DFT results

Ti3Sn [#221], platinum-for-titanium substitution, 1 out of 24; HSE06 hybrid DFT; energy of substitution -0.92 eV
Pb3O4 [#55], germanium-for-lead substitution (site 2 of 2), 1 out of 12; ωB97X; calculated width of the largest electronic gap close to EF 6.448 eV; calculated HOMO-LUMO gap 6.448 eV [experiment: undoped Pb3O4 (red lead, P42/mbc): band gap = 2.25 eV]
Fe2Pd4Ni5 [C2/m]; MACE-MPA-0 (machine-learned potential); arithmetic mean of the Voigt and Reuss shear moduli 73.29 GPa; Hill-averaged Young's modulus 194.2 GPa; highest Gamma-point phonon wavenumber of the calculated cell 230.6 cm⁻¹; Poisson's ratio (Voigt–Reuss–Hill average) 0.325; aggregate compressional wave velocity VP 5.391 km s⁻¹; transverse elastic wave velocity in the polycrystal 2.746 km s⁻¹
Y3Fe4B4C3 [I4/mmm], F substituting for B (site 1 of 2), 12.5% F; DFT (PBEsol); unit-cell parameter a 3.463 Å; c-axis lattice parameter 27.45 Å; mean dopant–nearest-neighbour distance 2.163 Å; relative change in volume per atom 2.912 %
HfTa4C5 [#87]; SCAN+rVV10; density of states within about 0.2 eV of the Fermi energy 0.277 states/eV per atom
CaAgGe2 [#11]; PET-OMat-S (machine-learned potential); formation energy -0.35 eV per atom
ordered GeSe0.375S0.125Te0.5, atomically thin sheet; DFT (PBEsol); formation energy -0.07 eV per atom
MgCr2O4 [I41/amd], Pt substituting for Cr, 1 in 8; HSE06 hybrid DFT; calculated width of the largest electronic gap close to EF 1.302 eV; calculated HOMO-LUMO gap 1.159 eV; total spin moment per cell 2 Bohr magnetons; maximum local spin moment 2.887 Bohr magnetons [experiment: MgCr2O4 (Fd-3m): band gap = 3.47 eV (nanostructure, UV-vis absorbance)]
Fe3Pt5Ni2 [#10]; BEEF-vdW; volume 14.0 Å³ per atom
CrNi5 [#123]; DFT-LDA; density of states within about 0.2 eV of the Fermi energy 2.075 states/eV per atom; maximum local spin moment 0.000 Bohr magnetons
NiO2, fluorine-for-oxygen substitution in a sheet, 1 out of 24; DFT (PBEsol) (remark: doubtful: differences from other cells or methods may come from unequal k-meshes, smearings or other settings); calculated width of the largest electronic gap close to EF 0.805 eV; calculated HOMO-LUMO gap 0.202 eV
Ba2SrAg(11-20) slab [#160], 6.8 Å thin film; HSE06 hybrid DFT; density of states within about 0.2 eV of the Fermi energy 1.093 states/eV per atom
ordered Sc0.5Al0.5N [#8], neutral scandium vacancy (site 3 of 3), supercell of 36 atoms; SCAN; calculated width of the largest electronic gap close to EF 1.163 eV; calculated HOMO-LUMO gap 0.000 eV
ordered Ga2P0.5Sb0.5Bi [#111]; HSE06 hybrid DFT (remark: doubtful: it includes the strain energy of another functional's geometry); formation energy -0.13 eV per atom
Fe6Co [R-3m]; r2SCAN meta-GGA; density of states within about 0.4 eV of the Fermi energy 0.585 states/eV per atom; spin polarization ratio near the Fermi energy -40.40 %; maximum local spin moment 2.707 Bohr magnetons
CaMg8Al4 [#12], neutral antisite magnesium on the aluminum sublattice, 26-atom host supercell, chemical potentials taken from the elemental phases; SevenNet-l3i5 (machine-learned potential); ΔEf 0.19 eV
La2Pd6B(0001) slab [#164], 10.6 Å thin film; SevenNet-0 (machine-learned potential); E_surf 0.62 J/m²
Hf2CrSi2 [P4/mbm], (100) surface, 16.0 Å film; SevenNet-0 (machine-learned potential); E_surf 2.49 J/m²
SnGeBi2Se5(0 1 0) slab [#8], 5.8 Å thin film; HISS+SOC (remark: doubtful: it includes the strain energy of another functional's geometry); E_surf 0.05 J/m²
Zr2PdAl3 [P63/mmc], (10-10) surface, 9.2 Å film; EAM (force field); E_surf 1.25 J/m²
AgSnCrSe3(0 1 0) slab [#63], 14.4 Å thin film; HSEsol; maximum local spin moment 3.144 Bohr magnetons
YNbSi [#129]; HSE06 hybrid DFT (remark: doubtful: it includes the strain energy of another functional's geometry); formation energy -0.74 eV per atom
NaO3(0 1 0) slab [#44], 13.5 Å thin film; HSE03 (remark: doubtful: it includes the strain energy of another functional's geometry); E_surf 0.53 J/m²
NiAs-type AlP, sulfur-for-phosphorus substitution, 1 out of 24; DFT (PBEsol); energy of substitution -1.20 eV